Computed values

* CdSeMoO6, isolated sheet, biaxially strained in plane by +1.5%: revTPSS electron affinity 5.01 eV
* tetragonal PbTiO3 in P4mm, -1.5% uniaxial strain along [110]: DFT (PBE) average volume per atom 14.1 A^3/atom; vs experiment: unstrained PbTiO3 (P4mm): volume = 12.62 Å³/atom (298 K, diffraction)
* NaY2CuS4 in Cmcm: DFT (PBEsol) average electron effective mass 0.78 m0
* InGa2AuSb4 in Pmm2: PET-OMat-S (machine-learned potential) (remark: without LO-TO splitting) highest phonon wavenumber at q = 0 (without LO–TO splitting) 203 cm-1
* MgCdZnO3 in P3m1, -0.5% biaxial strain in the (0001) plane: DFT (r2SCAN) E_strain 0.320 meV/atom, average in-plane stress (σ_xx + σ_yy)/2 (tensile > 0) -0.781 GPa
* HfSiN2O in Cm, at the lattice parameters of GeSiN2O: DFT (PBE) ⟨d_NN⟩ 1.776 Å, average distance from the Hf site to its 4 nearest neighbors 2.012 Å
* HfO2 in P-3m1, +3.6% shear strain between [11-20] and [0001]: GW (G0W0@PBE) computed band gap 6.34 eV; vs experiment: unstrained HfO2 (phase not stated): band gap = 5.8 eV (approximate value)
* CsRbPb2Br6 in P4/mmm: PBE+D3(BJ) computed minimum vertical band gap 1.515 eV
* CdZnSe2 in P3m1: Stillinger-Weber (force field) average volume per atom 25.1 A^3/atom
* MgCdZn2S4 in Amm2, under biaxial strain of +3.6% in the (010) plane, other dimensions fixed: WC average electron effective mass 0.16 m0
* InAlO3 in R3c, [1-100] axis strained uniaxially by +0.75%: PET-OMAD-S (machine-learned potential) E_strain 0.497 meV/atom, axial stress under uniaxial loading (tensile positive) 2.062 GPa
* KHgBr3 in R3c: LAK average electron effective mass 0.33 m0
* Co3Ni3Cd2C2 in P4mm, +1.5% isotropic strain within the (110) plane: DFT (PBE) a 3.852 Å, c-axis lattice parameter 7.809 Å, crystal density 8.629 g/cc, ⟨d_NN⟩ 2.077 Å, shortest center-to-vertex distance in the Ni coordination polyhedron 1.926 Å, longest Ni–X distance (X = first-shell neighbor) 1.977 Å
* TiNbCN in P3m1: DFT (PBE) average volume per atom 10.9 A^3/atom
* PbSiO4 in P21: DFT (PBE) average electron effective mass 0.67 m0
* rock-salt RbCl in Fm-3m, -1.5% biaxial strain in the (001) plane: DFT (PBEsol) static ε_r 5.1; vs experiment: unstrained RbCl (NaCl type, Fm-3m): static permittivity = 4.92
* Y2O3 in R-3c, +1.5% isotropic strain within the (0001) plane: PET-OMAD-S (machine-learned potential) average volume per atom 14.5 A^3/atom; vs experiment: unstrained Y2O3 (Ia-3): volume = 14.81 Å³/atom (diffraction)
* V5CN4 in R-3m, at 6 GPa: DFT (r2SCAN) average volume per atom 8.5 A^3/atom
* Ti4CN3 in R-3m, under biaxial strain of +1.5% in the (0001) plane, other dimensions fixed: GFN1-xTB (tight binding) E_strain 7.659 meV/atom, average in-plane stress (σ_xx + σ_yy)/2 (tensile > 0) 7.889 GPa
* SnTiS4 in P-3m1: GW (G0W0@PBE) computed minimum vertical band gap 1.602 eV
* Sr2SnTiO6 in Fm-3m: DFT (PBEsol) energy relative to the P4/mmm phase -11.88 meV/atom
* GaAlNP in Pmm2: TPSS density of states at the Fermi energy 0.029 states/eV per atom
* Pb2ZrTiO6 in P4/mmm: DFT (r2SCAN) computed band gap 2.68 eV
* WMo3Se2Te6 in Cm, [010] axis strained uniaxially by -1.5%: rev-vdW-DF2 directionally averaged hole effective mass (harmonic mean) 2.484 m0, E_strain 2.388 meV/atom, axial stress under uniaxial loading (tensile positive) -2.075 GPa